Calculated properties

* tetragonal Sr2NiO3Cl in P4/nmm: r2SCAN meta-GGA unit cell dimension a 3.823 Å, lattice constant c 14.64 Å, D_calc 4.926 g/cc, avg. NN distance r_NN 2.232 Å [expt.: a = 3.839, c = 14.364 Å (4 K, neutron powder diffraction)]
* trigonal BeCdHgSe3 in P3m1, +1% biaxial strain parallel to (0001): HSE06 hybrid DFT unit cell dimension a 4.151 Å, lattice constant c 10.20 Å, D_calc 6.100 g/cc, avg. NN distance r_NN 2.449 Å, shortest Se–X distance (X in the first shell) 2.182 Å, maximum first-shell Se–neighbour separation r_max 2.639 Å
* monoclinic C18H10S2 in P21/c: r2SCAN+D3(BJ) unit cell dimension a 9.297 Å, unit-cell edge length b 5.861 Å, lattice constant c 13.17 Å, D_calc 1.566 g/cc, avg. NN distance r_NN 1.209 Å, conventional-cell β 120.9 degrees [expt.: b = 5.904 Å (single crystal, 120 K, single-crystal X-ray diffraction, on the paper's own axes)]
* monoclinic C5H10N2O5 in C2/c: rVV10 unit cell dimension a 18.89 Å, unit-cell edge length b 6.443 Å, lattice constant c 6.244 Å, D_calc 1.558 g/cc, avg. NN distance r_NN 1.108 Å, conventional-cell β 90.44 degrees [expt.: a = 18.725, b = 6.512, c = 6.421 Å (150 K, X-ray diffraction, on the paper's own axes)]
* hexagonal Ba2TlPCl2 in P-6m2, uniaxially strained by -0.75% along [1-100]: r2SCAN meta-GGA unit cell dimension a 4.477 Å, lattice constant c 11.95 Å, D_calc 4.625 g/cc, avg. NN distance r_NN 3.205 Å, shortest P–X distance (X in the first shell) 3.155 Å, maximum first-shell P–neighbour separation r_max 3.159 Å
* monoclinic C4Te6 in P21/c, under 8 GPa pressure: rVV10 unit cell dimension a 6.029 Å, unit-cell edge length b 7.068 Å, lattice constant c 10.75 Å, D_calc 6.262 g/cc, volume change -21.19 %
* monoclinic Mo4WAl in C2/m, +2% biaxial strain parallel to (001): r2SCAN meta-GGA unit cell dimension a 10.09 Å, unit-cell edge length b 3.208 Å, lattice constant c 6.244 Å, D_calc 10.37 g/cc, avg. NN distance r_NN 2.691 Å, shortest Mo–X distance (X in the first shell) 2.662 Å
* tetragonal MnFeSe2 in P-4m2: r2SCAN+D3(BJ) unit cell dimension a 3.550 Å, lattice constant c 5.856 Å, D_calc 6.045 g/cc, avg. NN distance r_NN 2.397 Å, shortest Mn–X distance (X in the first shell) 2.397 Å, maximum first-shell Mn–neighbour separation r_max 2.511 Å
* trigonal TiPt3S4Se4 in P3m1, under 1 GPa pressure: r2SCAN+D3(BJ) unit cell dimension a 3.603 Å, lattice constant c 21.02 Å, D_calc 7.569 g/cc, avg. NN distance r_NN 2.458 Å
* MnPd3Cu4 in Immm: r2SCAN meta-GGA unit cell dimension a 3.677 Å, unit-cell edge length b 3.853 Å, lattice constant c 14.98 Å, D_calc 9.835 g/cc, avg. NN distance r_NN 2.572 Å
* monoclinic Ge6SSe2Te3 in C2/m, under 1 GPa pressure: r2SCAN meta-GGA unit cell dimension a 21.02 Å, unit-cell edge length b 4.058 Å, lattice constant c 6.992 Å, D_calc 5.950 g/cc, avg. NN distance r_NN 2.808 Å, shortest Se–X distance (X in the first shell) 2.792 Å
* orthorhombic RuPt2NiAl4 in Cmmm: r2SCAN meta-GGA unit cell dimension a 5.738 Å, unit-cell edge length b 12.15 Å, lattice constant c 3.070 Å, D_calc 10.20 g/cc, avg. NN distance r_NN 2.554 Å, shortest Ru–X distance (X in the first shell) 2.553 Å
* orthorhombic MgZr4N5 in Immm, +3% biaxial strain parallel to (001): r2SCAN meta-GGA unit cell dimension a 3.325 Å, unit-cell edge length b 4.670 Å, lattice constant c 15.84 Å, D_calc 6.202 g/cc, avg. NN distance r_NN 2.292 Å, shortest Mg–X distance (X in the first shell) 2.296 Å
* Si2CN4 in Aea2, -3% biaxial strain in the (010) plane: HSE06 hybrid DFT unit cell dimension a 5.321 Å, unit-cell edge length b 14.04 Å, lattice constant c 4.712 Å, D_calc 2.344 g/cc, avg. NN distance r_NN 1.483 Å, shortest Si–X distance (X in the first shell) 1.689 Å [expt.: Si2CN4 (Aea2): a = 5.44, b = 13.58, c = 4.81 Å (powder, diffraction, on the paper's own axes)]
* D019 Ni3In, +4.5% biaxial strain parallel to (0001): DFT (PBEsol) unit cell dimension a 5.503 Å, lattice constant c 4.024 Å, D_calc 9.155 g/cc, avg. NN distance r_NN 2.524 Å, shortest Ni–X distance (X in the first shell) 2.482 Å, maximum first-shell Ni–neighbour separation r_max 2.985 Å [expt.: unstrained Ni3In (Ni3Sn type, P63/mmc): a = 5.32, c = 4.24 Å]
* hexagonal Ti3Cu2In3 in P-62m: DFT (PBEsol) unit cell dimension a 7.133 Å, lattice constant c 3.059 Å, D_calc 7.578 g/cc, avg. NN distance r_NN 2.688 Å, shortest Ti–X distance (X in the first shell) 2.646 Å, maximum first-shell Ti–neighbour separation r_max 3.059 Å